Calculated properties

* GdVO3(100) (Pnma, orthorhombic), 8.4 Å film: HSE (remark: not the ground state; doubtful) computed band-gap energy 2.21 eV
* Mg2CdO3(010) (Cc, monoclinic), 15.1 Å film: HLE17 computed band-gap energy 2.64 eV
* PdFeOTe(100) (P4/nmm, tetragonal), 5.8 Å film: HISS computed band-gap energy 0.00 eV
* SrPdIn2Ga2 (Cmc21, orthorhombic): r2SCAN+SOC computed band-gap energy 0.00 eV
* Pd3Au2In2Sn(11-20) (R3m, rhombohedral), 6.6 Å film: HSE computed band-gap energy 0.00 eV
* LaAu3Al3, (100) surface slab, about 9 Å thick (on the ordered crystal's own axes): GGA-PBEsol computed band-gap energy 0.00 eV
* LaZnSi (P-6m2), (11-20) surface, 4.2 Å film: GAM computed band-gap energy 0.00 eV
* Ba2IrPdIn4(110) (Amm2, orthorhombic), 9.8 Å film: r2SCAN+D3(BJ)-ATM computed band-gap energy 0.00 eV
* Sn8Te5S3 (Cm, monoclinic): r2SCAN+rVV10 computed band-gap energy 0.63 eV
* Ti5Ru4Ga (P4/mmm), (110) surface, 8.7 Å film: HSE computed band-gap energy 0.00 eV
* Pt6Cu5Sb(001) (Immm, orthorhombic), 5.9 Å film: HSE computed band-gap energy 0.00 eV
* Pt7Cu4 (P-1, triclinic): r2SCAN+SOC computed band-gap energy 0.00 eV
* LaYBi (P4/nmm, tetragonal): r2SCAN+SOC computed band-gap energy 0.00 eV
* wurtzite-derived Mg2SbN3(110), 15.4 Å film: HISS+SOC computed band-gap energy 3.08 eV
* MgZnS2(010) (Pnma, orthorhombic), 9.1 Å film: HSE computed band-gap energy 3.42 eV
* HfTiAuN(001) (Cmcm, orthorhombic), 8.6 Å film: TM computed band-gap energy 0.00 eV
* SrTeO4 (P2/c), (010) surface, 6.0 Å film: HSE computed band-gap energy 3.94 eV
* PbSn2ZnSe3S (P1, triclinic): HSE computed band-gap energy 1.05 eV
* Y3ZnGa2(10-10) (P-3m1, trigonal), 12.9 Å film: HSE computed band-gap energy 0.00 eV
* GdPd2SiGe (Cmcm, orthorhombic): HISS computed band-gap energy 0.00 eV
* MnAuAg (I4mm), (100) surface, 6.6 Å film: r²SCAN computed band-gap energy 0.00 eV
* AgCu (R-3m), (11-20) surface, 8.3 Å film: vdW-DF-cx computed band-gap energy 0.00 eV
* Mn2IrRh2PtAl2 (P-4m2, tetragonal): HSE computed band-gap energy 0.00 eV
* Nb4InC2P (P-6m2, hexagonal): HSEsol computed band-gap energy 0.00 eV
* YPt2Sn (P63/mmc), (10-10) surface, 11.7 Å film: GGA-PBEsol computed band-gap energy 0.00 eV
* Nb2SnC (Cmcm): HSE computed band-gap energy 0.00 eV [lab value: Nb2SnC (P63/mmc): band gap = 0 eV (a metal, no gap)]
* CoPtNiAl (R3m), (11-20) surface, 6.7 Å film: HSE computed band-gap energy 0.00 eV
* Ti3Ge(110) (Cmcm, orthorhombic), 10.0 Å film: HSE computed band-gap energy 0.00 eV
* LiLuS2(001) (I41/amd, tetragonal), 8.1 Å film: HSE computed band-gap energy 2.80 eV
* Pt2SnBi (Pmmn, orthorhombic): r²SCAN computed band-gap energy 0.00 eV
* wolframite-type gallium orthotantalate(010), 16.7 Å film: LDA computed band-gap energy 3.19 eV [lab value: bulk GaTaO4 (P2/c): band gap = 4.61 eV (powder, diffuse reflectance)]
* TaNb2W2Mo (Amm2, orthorhombic): HSE computed band-gap energy 0.00 eV